[r²SCANh] NaZnAlN2 in No. 11: cell volume per atom = 11.9 Å3/atom
[r2SCAN] MnFeAlB2 in No. 63: formation energy per atom = -0.36 eV per atom
[r²SCAN+rVV10] Ca2CoO2Br2 in No. 139: ρ_calc = 4.34 g cm⁻³, cohesive energy = 4.83 eV per atom
[r²SCAN+rVV10] Sr3AsF3 in No. 221: formation energy per atom = -2.78 eV per atom
[DD-RSH-CAM with spin-orbit coupling] ilmenite-type MgSnO3 in R-3: calculated bandgap = 6.03 eV; vs experimental value: MgSnO3 (phase not stated): optical gap 3.38 eV (film, direct allowed, spray-deposited from 1:1 Mg:Sn solution, annealed at 500 C, Tauc plot)
[r²SCAN+U] Zn4FeScO7 in P3m1: cell volume per atom = 11.7 Å3/atom
[PBEsol against the same mixture] Si7B6O23 in No. 46, compare: mixture: formation energy with respect to competing phases (PBEsol) = 26 meV per atom
[r²SCAN+D4] IrTeCl in No. 59: magnetic moment = 0.00 μ_B/atom
[r2SCAN] Cs3NiO3 in No. 38: site magnetic moment (max.) = 1.66 μ_B, μ_0M_s = 0.00 T, energy gain of the FM state over the most stable alternative spin configuration = -4 meV per magnetic atom
[r2SCAN] Lu4Ga2O in I4/mmm: cell volume per atom = 21.1 Å3/atom
[r²SCAN+U] Li2FeGaO4 in Pc: site magnetic moment (max.) = 3.80 μ_B, μ_0M_s = 0.00 T, energy gain of the FM state over the most stable alternative spin configuration = -0.5 meV per magnetic atom
[HSE06] Cd2SiS4 in I-42m: calculated bandgap = 3.20 eV
[r²SCAN+rVV10] Ca2ThI6 in C2/m: formation energy per atom = -1.51 eV per atom
[r²SCAN+U] AgCo2F6 in No. 12: magnetic moment = 0.00 μ_B/atom
[r²SCAN+rVV10] NaLi2F6 in No. 12: cell volume per atom = 11.0 Å3/atom
[r²SCAN+U+rVV10] molybdenum(II) chloride in No. 12: energy gain of the FM state over the most stable alternative spin configuration = -486.7 meV per magnetic atom
[r²SCAN+rVV10] Y3O3ICl2 in No. 12: ρ_calc = 4.52 g cm⁻³, energy relative to competing phases = 24 meV per atom, cohesive energy = 6.18 eV per atom
[r²SCAN, on the structure from HSEsol] Ag4ZrS4 in No. 121: high-frequency dielectric constant calculated with r2SCAN = 6.38
[DD-r²SCANH with spin-orbit coupling] BaAl2Se4 in I422: calculated bandgap = 4.76 eV
[PBE] YTa2Si2 in No. 127: formation energy per atom = -0.62 eV per atom
[r2SCAN] SnMo3Se3 in P63/m: formation energy per atom = -0.33 eV per atom
[PBE] CsGa7 in No. 166: cell volume per atom = 24.2 Å3/atom; vs experimental value: volume 22.97 Å³/atom (diffraction)
[HSE06] Cu3BeI5 in P1: calculated minimum direct energy gap = 3.59 eV
[r2SCAN] Pt2AgAu in No. 166: formation energy per atom = -0.03 eV per atom
[r2SCAN] Ag2BiCu2Pd2O8 in No. 69: cell volume per atom = 15.0 Å3/atom
[r²SCAN+rVV10] Tl2PdBr4 in No. 51: ρ_calc = 6.82 g cm⁻³, energy relative to competing phases = 76 meV per atom, cohesive energy = 2.80 eV per atom
[r²SCAN+U] AgNiF3 in No. 12: ρ_calc = 5.70 g cm⁻³, energy relative to competing phases = 47 meV per atom
[r2SCAN] cesium hexafluoroiodate(V) in No. 225: formation energy per atom = -2.01 eV per atom
[r²SCAN+rVV10] Na5Cu3Au2O10 in No. 12: ρ_calc = 5.94 g cm⁻³
[r²SCAN+rVV10] UO2(OH)2·H2O in Cc: calculated bandgap = 2.88 eV
[r2SCAN] Ce2Mg2Al6C7 in No. 166: formation energy per atom = -0.25 eV per atom
[r²SCAN+rVV10] Mn3Sb2S6 in C2: cell volume per atom = 22.7 Å3/atom